First-principles data

Ba$_4$Pt$_2$AuZn (P$\bar{6}$m2, hexagonal), +2.4% biaxial strain in the (11-20) plane by r2SCAN => density of states within about 0.2 eV of the Fermi energy 0.691 states/eV per atom, strain energy per atom 3.045 meV per atom, average in-plane stress (σ$_{xx}$ + σ$_{yy}$)/2 (tensile > 0) 0.547 GPa
SiAs (silicon monoarsenide) (R3m, rhombohedral) by rVV10 => calculated E$_{gap}$ 0.3 eV [experimental value: SiAs (C2/m): band gap 1.45 eV (powder, diffuse reflectance)]
Mg$_5$SeTe$_4$ (I$\bar{4}$, tetragonal) by PBEsol => C$_{13}$ 33.71 GPa, C$_{33}$ 47.94 GPa, C$_{44}$ 17.47 GPa, isotropic Poisson ratio (VRH) 0.356, polycrystalline longitudinal sound velocity 3.843 km s⁻¹, polycrystalline transverse sound velocity 1.815 km s⁻¹
RuGe$_2$ (I4/mcm, tetragonal) by LDA => density of states within about 0.4 eV of the Fermi energy 0.541 states/eV per atom
Cu$_3$GeS$_4$ (Pmn2$_1$, orthorhombic), on the lattice of Ag3GeS4 by LDA => density of states within about 0.4 eV of the Fermi energy 0.735 states/eV per atom
Cd$_2$Ga$_3$AlIn$_2$ (C2/m, monoclinic) by HSE06 (remark: without LO-TO splitting) => ω$_{max}$(Γ) 185 1/cm
Sc$_2$FeAl$_4$Si$_2$ (I4/mmm, tetragonal) by r2SCAN => B$_0$ 106 GPa
Mg2Zn4Se5Te (Cm) by HSE06 => E$_{form}$ -1.0 eV atom⁻¹
Rb2CuAuI6 (I4/mmm) by PBEsol => E$_{form}$ -0.8 eV atom⁻¹
MnFe4Pt2Ni (P2/m), P2/m order by PBEsol (remark: doubtful: it relaxed to a cell whose proportions differ from the given one's by over 8%) => volume 12 A^3/atom
PdAuSb$_2$ (P$\bar{3}$m1, trigonal), at 4 GPa by r2SCAN => (V − V$_0$)/V$_0$ -3.527 %
Co$_2$AlGe (Fm$\bar{3}$m, cubic) by r2SCAN => Debye temperature from elastic constants 517.0 K